First-principles data

| Formula | Symmetry | System | measured | Method | Remark | Result |
|---|---|---|---|---|---|---|
| CuH4NiO4 | P-1 | - | - | rVV10 | - | enthalpy of formation -0.89 eV/atom |
| chalcopyrite AgGaSe2 | - | (001) plane strained biaxially by -2.4% | unstrained AgGaSe2 (I-42d): band gap = 1.7 eV (optical absorption edge) | HSE06@PBE | - | theoretical min. direct gap 1.318 eV |
| HfRe2 | P63/mmc, #194 | ε_biax = +1.5% in the (0001) plane, all other strains zero | - | r2SCAN | without LO-TO splitting | highest phonon wavenumber at q = 0 (without LO–TO splitting) 230 cm-1 |
| TiYTa2O8 | C2, #5 | - | - | r2SCAN | - | maximum local spin moment 0.764 μ_B |
| HfZrO4 | P-4m2, #115 | (001) plane strained biaxially by -2% | - | WC | - | strain energy Es 16.95 meV/atom; average in-plane normal stress (+ tensile, − compressive) -12.53 GPa |
| IrSeTe | Pmn21, #31 | - | - | RPBE | - | DOS within ~0.2 eV of EF 0.829 states/eV per atom |
| Re2Se3Te | Pmn21, #31 | - | - | PBE+D3(BJ) | - | theoretical energy gap 0.00 eV |
| Cu3Sc2AlO6 | C2/m | - | - | PBE | doubtful | electron effective mass 1.12 m0 |
| In3AlP2Sb2 | R3m, #160 | uniaxially strained by +0.5% along [11-20] | - | SevenNet-l3i5+D3(BJ) (machine-learned potential) | - | strain energy Es 0.111 meV/atom; σ_uniaxial (tensile > 0) 0.257 GPa |
| W3Mo2 | Fmmm | -3% biaxial strain in the (001) plane, other dimensions held | - | PBE | - | DOS within ~0.2 eV of EF 0.528 states/eV per atom; average in-plane normal stress (+ tensile, − compressive) -24.12 GPa |
| Na2MnCl4 | Pbam, #55 | uniaxially strained by +1.5% along [001] | Na2MnCl4 (Pbam): a = 6.93, b = 11.86, c = 3.86 Å (diffraction, on the paper's own axes); unstrained Na2MnCl4 (Sr2PbO4 type, Pbam): density = 2.54 g/cm³ (single crystal, X-ray density) | PBE | - | a 6.959 angstrom; lattice constant b 11.95 angstrom; lattice constant c 3.930 angstrom; density 2.466 g/cm^3; mean nearest-neighbor separation 2.624 angstrom; shortest Mn–neighbor distance in the first coordination shell 2.485 angstrom |
| HfSiC2 | R3m, #160 | - | - | r2SCAN | doubtful: it includes the strain energy of another functional's geometry | enthalpy of formation -0.13 eV/atom |
| Mn2FePtNi12 | Pmmm, #47 | (010) plane strained biaxially by -2% | - | PBEsol | - | distance from iron to the furthest atom in its first coordination sphere 2.486 angstrom; strain component in the direction normal to (010) 2.257 % |
| Ti3CoSi3Ge | Pm, #6 | - | - | PET-OMat-S (machine-learned potential) | - | cell volume per atom 14.5 Å³/atom |
| monoclinic NbTe2 | C2/m, #12 | under an applied pressure of 1.5 GPa | NbTe2 (C2/m): a = 19.39, b = 3.64, c = 9.38 Å (powder, X-ray diffraction, on the paper's own axes); NbTe2 (monoclinic, distorted octahedral, C2/m) at ambient pressure: density = 7.37 g/cm³ | PBE+D3(BJ) | - | a 14.22 angstrom; lattice constant b 3.582 angstrom; lattice constant c 9.104 angstrom; density 7.908 g/cm^3; mean nearest-neighbor separation 2.732 angstrom; shortest Te–neighbor distance in the first coordination shell 2.668 angstrom |
| Ga4SeS3 | Pm | - | - | HSE06@PBE | - | theoretical min. direct gap 2.820 eV |
| V2WMo2C5 | R-3m, #166 | - | - | r²SCAN+rVV10 | doubtful: it includes the strain energy of another functional's geometry | enthalpy of formation -0.14 eV/atom |
| MnPd | Pm-3m, #221 | - | - | optB86b-vdW | not the ground state; doubtful | spin polarization near the Fermi level -44.46 % |
| HfTi2MoO8 | Cmmm | - | - | CHGNet 0.3.0 (machine-learned potential) | - | lowest q = 0 optical phonon frequency ν_opt (minus sign if imaginary) -151.7 cm-1 |
| GeSi5N8 | R-3m, #166 | (0001) plane strained biaxially by -2% | - | PBEsol | - | cell volume per atom 8.3 Å³/atom |
| SrSnS3 | Pnma, #62 | uniaxially strained by +3% along [100] | - | PBE+D3(BJ) | - | electron effective mass 0.51 m0 |
| BaSr2Zr3O9 | P-3m1, #164 | - | - | mBJ | - | electron effective mass 0.60 m0 |
| α-BeO | - | uniaxially strained by +3% along [0001] | - | PBEsol | - | strain energy Es 8.126 meV/atom; σ_uniaxial (tensile > 0) 12.88 GPa |
| cubic Sr2Si | Fm-3m, #225 | - | - | SevenNet-l3i5 (machine-learned potential) | - | vL (polycrystal) 4.050 km s⁻¹; polycrystalline shear wave velocity 2.219 km s⁻¹; elastic-constant Debye temperature TD 219.3 K |
| GaAlWO6 | P-421m, #113 | - | - | SevenNet-0+D3(BJ) (machine-learned potential) | - | lowest q = 0 optical phonon frequency ν_opt (minus sign if imaginary) 86.60 cm-1 |
| Cr2HF | P-4m2, #115 | under an applied pressure of 6 GPa | - | r2SCAN | not the ground state | magnetization M 1.37 Bohr magnetons per atom |
| YGaAlN3 | Cm, #8 | 57% unlike-species pairs, Cm ordering | - | r²SCAN0 | - | theoretical energy gap 4.62 eV |
| Ta2Se5 | Cmmm, #65 | - | - | MACE-MPA-0 (machine-learned potential) | - | cell volume per atom 28.2 Å³/atom |
| Cu2ZnSnSe4 | I-42m, #121 | uniaxially strained by -1% along [001] | - | LDA | - | strain energy Es 0.334 meV/atom; σ_uniaxial (tensile > 0) -0.479 GPa |
| 1T-VSe2 | P-3m1, #164 | lattice parameters set to PtSe2 values | - | LDA (VWN) | - | DOS within ~0.2 eV of EF 1.141 states/eV per atom; average band velocity magnitude at EF 2.017 10⁵ m/s; spin polarization near the Fermi level 78.15 %; maximum local spin moment 1.256 μ_B |
| fluorite-type SiO2 | Fm-3m | - | - | r2SCAN | doubtful: it includes the strain energy of another functional's geometry | energy per atom referenced to the P3221 structure 1304 meV/atom |
| ZrMn4Al8 | I4/mmm, #139 | - | - | vdW-DF-cx | - | DOS within ~0.4 eV of EF 0.670 states/eV per atom |